DFT results

compound	space group	case	method	remark	result	experiment
AgCd2GaS4	Pmn21	Ti substituting for Ga, 1 in 4	hybrid DFT (HSE06)	-	substitution energy -1.16 eV	-
HgAsP	R3m	(11-20) surface, 20.3 Å film	HISS	doubtful: the cells may differ in a second way, such as a distortion that only some of them made, so their differences needn't come from the stated change	calculated band gap 0.00 eV	-
alpha-BiFeO3	-	arsenic at the iron position, 1 out of 8	PBEsol+DMFT	-	largest lasting moment of a d shell in the paramagnet 4.706 μB; largest instantaneous moment of a d shell 4.733 μB	-
rhombohedral Au2Sn3	R-3c, no. 167	(10-11) face, 11.7 Å thick layer	DFT (r2SCAN)	-	surface energy 0.47 J/m2	-
ferberite (FeWO4)	P2/c	(001) surface, 9.8 Å film	hybrid DFT (HSE06)	-	magnetic moment 0.67 μB/atom	-
SrTi2O5	C2	neutral O vacancy (site 5 of 8), 48-atom cell	hybrid DFT (HSE06)	-	calculated widest gap near the Fermi level 2.168 eV; calculated gap between filled and empty levels 1.518 eV; net spin moment of the cell 2 μB; largest spin moment on one atom 0.743 μB	-
SrAu5Zn	-	(100) film, ≈11 Å thick, Au → Pt substitution at the outermost Au sites	DFT-PBEsol	-	mean distance to the nearest neighbour 2.705 Å; height between the outermost atoms 9.270 Å; distance from a replaced site to the nearest atom of the rest of the film 2.600 Å	-
Sc3ZrO	Pm-3m	neutral Zr vacancy, 40-atom cell, from the pure elements	r2SCAN+SOC	-	formation energy 0.69 eV	-
monoclinic TaOCl2Br	C2/m, no. 12	neutral missing bromine atom, vs. pure elements, 30 atoms/cell	r2SCAN+rVV10	-	formation energy 2.69 eV	-
tetragonal YSc4	I4/mmm, no. 139	(1 1 0) face, 4.7 Å thick layer	r2SCAN+SOC	-	work function 2.70 eV	-
cubic TaTi3C4	Pm-3m, no. 221	germanium at the carbon position (next to 2 Ta and 4 Ti), 1 out of 16	DFT-PBEsol	-	density of states within about 0.4 eV of the Fermi level 0.282 states/eV per atom	-
tetragonal TaMo	P4/nmm, no. 129	(1 0 0) face, 6.4 Å thick layer	DFT-PBEsol	doubtful	density of states within about 0.2 eV of the Fermi level 1.132 states/eV per atom	-
Mn2Pd3AgAu5	Cm	-	hybrid DFT (HSE06)	doubtful: it includes the strain energy of another functional's geometry	formation energy -0.33 eV/atom	-
monoclinic Zr2Se3Te	C2/m, no. 12	sheet, 1-layer-thick film	r2SCAN+D3(BJ)	-	cleavage energy 0.34 J/m2	-
cubic Pd6Zn2B	Fm-3m, no. 225	(1 1 1) face, 9.1 Å thick layer	WC	doubtful	density of states within about 0.2 eV of the Fermi level 0.243 states/eV per atom	-
GaSO3H	P-1	-	hybrid DFT (HSE06)	-	hole mass (harmonic mean over directions) 2.580 m_e	-
rhombohedral Mg2ScNbO6	R3, no. 146	ruthenium at the niobium position, 1 out of 4	DFT (r2SCAN)	doubtful	largest spin moment on one atom 1.786 μB	-
monoclinic Zn2WO4	C2/c, no. 15	(0 0 1) face, 4.3 Å thick layer	DFT-PBEsol	doubtful: the cells may differ in a second way, such as a distortion that only some of them made, so their differences needn't come from the stated change	electron affinity 4.27 eV	-
orthorhombic ZrPd2Si2	Cmc21, no. 36	(0 1 0) face, 5.6 Å thick layer	DFT-PBEsol	-	density of states within about 0.2 eV of the Fermi level 0.557 states/eV per atom	-
Sn2Si5C4Ge3	P1	-	LAK	-	density of states within about 0.4 eV of the Fermi level 0.097 states/eV per atom	-
monoclinic Nb4Ru5Co	C2/m, no. 12	(0 1 0) face, 8.4 Å thick layer	hybrid DFT (HSE06)	doubtful: it includes the strain energy of another functional's geometry	surface energy 2.86 J/m2	-
orthorhombic Cu2ZnGeS2Se2	Pmn21, no. 31	(1 1 0) face, 10.0 Å thick layer	vdW-DF3-opt1	-	calculated smallest direct gap 0.911 eV	Cu2ZnGeS2Se2 (alloy, I-4): band gap 1.69 eV (film, external quantum efficiency edge)
tetragonal Ti4NiCu	P4/mmm, no. 123	-	DFT (r2SCAN)	-	elastic constant C33 172.9 GPa; elastic constant C44 83.51 GPa; Poisson's ratio (Hill average) 0.312; longitudinal speed of sound in a polycrystal 6.179 km/s; transverse speed of sound in a polycrystal 3.228 km/s; elastic Debye temperature 437.7 K	-
rhombohedral NaLi2Au3C6	R32, no. 155	-	hybrid DFT (HSE06)	doubtful: it includes the strain energy of another functional's geometry	energy of mixing from LiAuC2 and NaAuC2 in the P-6m2 structure 6.556 meV/atom	-
UCuSb2	P4/nmm	-	optB86b-vdW+SOC	-	magnetic moment 0.46 μB/atom	-
triclinic CaPt5Sb	P-1, no. 2	indium at the antimony position, 1 out of 6	DFT (r2SCAN)	doubtful: the cells may differ in a second way, such as a distortion that only some of them made, so their differences needn't come from the stated change	density of states within about 0.4 eV of the Fermi level 0.598 states/eV per atom	-
MgCoNi2C	P4/mmm	neutral Co-on-Mg antisite, 30-atom cell	DFT (r2SCAN)	-	density of states within about 0.4 eV of the Fermi level 0.567 states/eV per atom; spin polarisation near the Fermi level -4.94 %; net spin moment of the cell 10.34 μB; largest spin moment on one atom 2.245 μB	-
rhombohedral MgHg3S3Se	R3m, no. 160	(11-20) face, 8.3 Å thick layer	DFT-PBEsol	-	electron affinity 4.60 eV	-
tetragonal Na2PdH4	I4/mmm, no. 139	iron at the palladium position, 1 out of 4	r2SCANh	-	calculated widest gap near the Fermi level 1.750 eV; calculated gap between filled and empty levels 1.750 eV; net spin moment of the cell 2 μB; largest spin moment on one atom 2.114 μB	-
Nb13Au3	Pmmm	neutral Au-on-Nb antisite (site 3 of 6), 32-atom cell	DFT (r2SCAN)	-	density of states within about 0.4 eV of the Fermi level 0.957 states/eV per atom	-
trigonal LiRuF6	P312, no. 149	neutral helium interstitial defect, vs. pure elements, 24 atoms/cell	hybrid DFT (HSE06)	doubtful: it includes the strain energy of another functional's geometry	formation energy 0.69 eV	-
trigonal PdTe2	P-3m1, no. 164	iridium at the palladium position, dopant: Ir, 25%	HSEsol	-	density of states within about 0.4 eV of the Fermi level 0.291 states/eV per atom	-